Compound	Symmetry	Case	Method	Remark	Result	observed
Mg4SnPbO8	F-43m	neutral vacancy on the magnesium sublattice, 28-atom supercell	GGA-PBE	-	net spin moment of the cell 2 μB; largest spin moment on one atom 0.359 μB	-
HgGeSb2	R3m	(11-20) face, 4.5 Å slab	GGA-PBEsol	-	surface energy 0.3 J/m2	-
Bi2Te3	R-3m	2D slab, 3L	GGA-PBE	-	ionization energy 4.9 eV	Bi2Te3 (R-3m): ionisation energy 5.3 eV (photoemission threshold)
sphalerite-type CdSe	-	(110) face, 8.8 Å slab	GGA-PBE	-	electron affinity 4.4 eV	CdSe (hexagonal, P63mc): electron affinity 4.95 eV
ordered GeI0.5Br1.5	-	2D slab	HSE	-	calculated band gap 2.9 eV	-
3C-SiC	-	(110) face, 10.8 Å slab, dangling bonds saturated with H	PET-MAD-S 1.6 (machine-learned potential)	-	surface energy relative to the bulk and H2 molecules 0.071 J/m²	-
Al4GeO8	C2/m	(001) face, 15.2 Å slab	LDA	-	calculated smallest direct gap 2.090 eV	-
Laves phase Mg2Cu3Si	-	(10-10) face, 12.9 Å slab	r²SCAN	-	surface energy 1.4 J/m2	-
Ba2TiO4	I4/mmm	(001) face, 20.2 Å slab	HSE	-	calculated band gap 3.2 eV	-
ordered ZrSi0.5Ge1.5	Cm	-	MACE-MPA-0 (machine-learned potential)	-	volume 18 Å³/atom	-
chalcopyrite CuInS2	I-42d	(110) face, 3.9 Å slab	r²SCAN	-	mean distance to the nearest neighbour 2.308 Å; distance between the film's outermost nuclei 2.511 Å; shortest distance between two atoms 2.205 Å	-
In4AlP3As2	R3m	(11-20) face, 4.1 Å slab	LDA	-	ionization energy 5.6 eV	-
OsSb2	-	(100) thin film, thickness ~9 Å, P replacing the outermost Sb atoms	r²SCAN	-	density of states within about 0.2 eV of the Fermi level 0.442 states/eV per atom	-
SbOBr	P4/nmm	sheet, 2 layers	HSE	-	electron affinity 4.9 eV	-
CdIn4As4S	R3m	(11-20) face, 6.5 Å slab	PBE+D3(BJ)	doubtful: it includes the strain energy of another functional's geometry	surface energy 0.6 J/m2	-
Ge5SiAsP5	Cm	2D slab, 1-layer	PBEsol+D3(BJ)	doubtful: it includes the strain energy of another functional's geometry	energy of formation 0.1 eV/atom	-
Be2Zn2Se3Te	Pmm2	-	GGA-PBE	-	static permittivity 10	-
RuIrSi4	R-3m	-	GGA-PBE	-	density of states within about 0.2 eV of the Fermi level 0.545 states/eV per atom	-
ordered WGe0.5Si1.5	Cmmm	-	GGA-PBEsol	-	bulk modulus 223 GPa	-
ilmenite-type MgTiO3	-	phosphorus at the oxygen position, 16.7% P doping	GGA-PBEsol	-	calculated widest gap near the Fermi level 0.882 eV; calculated gap between filled and empty levels 0.203 eV	undoped MgTiO3 (R-3): band gap 3.7 eV (298 K)
C54 TiSi2	Fddd	-	GGA-PBEsol	doubtful: it includes the strain energy of another functional's geometry	energy of formation -0.7 eV/atom	formation enthalpy -171 kJ/mol (solute-solvent drop calorimetry)
Ni2AuSn	P4/mmm	cadmium at the tin position, 1/8 substitution	SevenNet-l3i5 (machine-learned potential)	-	substitution energy 0.2 eV	-
WFeCo2P2	Pmn2_1	(100) face, 7.2 Å slab	GGA-PBEsol	-	calculated band gap 0.0 eV	-
NiAs-type CrSb	P6_3/mmc	(11-20) face, 4.0 Å slab	LDA	-	net moment 1.5 μB/atom	-
rutile CrO2	P42/mnm	(100) surface, 8.8 Å film	GGA-PBEsol	-	work function 6.0 eV	-
MoGeSi	I4mm	(110) surface, 6.9 Å film	PBE+D2	doubtful: it includes the strain energy of another functional's geometry	surface energy 2.5 J/m2	-
BaSrTi2O6	I4mm	fluorine at the oxygen position (6-fold site), 1/24 substitution	SevenNet-l3i5 (machine-learned potential)	-	substitution energy -0.9 eV	-
BiSbTe3	R3m	2D slab, 3L	MACE-MPA-0+D3(BJ) (machine-learned potential)	-	cleavage energy 0.5 J/m2	-
Sc2CuAl	Fm-3m	-	LDA	-	lattice constant a 6.536 Å; density 4.292 g/cm³; mean distance to the nearest neighbour 2.830 Å; mean distance from Cu to its 8 nearest neighbours 2.830 Å	-
MgZnGa4O8	F-43m	-	PBE0@PBE	-	calculated band gap 5.0 eV	Zn0.5Mg0.5Ga2O4 (alloy, spinel, Fd-3m): optical gap 4.75 eV (single crystal, 298 K, direct, from α² extrapolation, optical absorption)
KLiTa2O6	R3	-	GGA-PBE	-	energy of formation -2.7 eV/atom	-
cuprite-type Ag2O	-	(111) face, 5.4 Å slab	PET-OMat-S+D3(BJ) (machine-learned potential)	-	surface energy 0.7 J/m2	-